Calculated properties

Within HSE06, the (11-20) face of Al₂NP (P3m1) (5.2 Å film) is found to have a calculated smallest direct gap of 2.484 eV.
LiNbO₃ (LN) (C2/m) was studied in PBEsol, where its volume equals 12 Å³ per atom. As measured, LiNbO3 (R3c) has a volume of 10.62 Å³/atom (293 K, diffraction).
The (10-10) surface of wurtzite AlN (P63mc) (5.4 Å film) was studied in PBE, where its ionization energy equals 5.6 eV. Experimentally, AlN (P63mc) has an ionisation energy of 9.5 eV (air-exposed epitaxial film, unchanged after sputter and anneal, synchrotron ARUPS).
Within EAM (force field), the (11-20) face of Cu₂Co (P-3m1) (3.7 Å film) is found to have a surface energy of 1.9 J/m².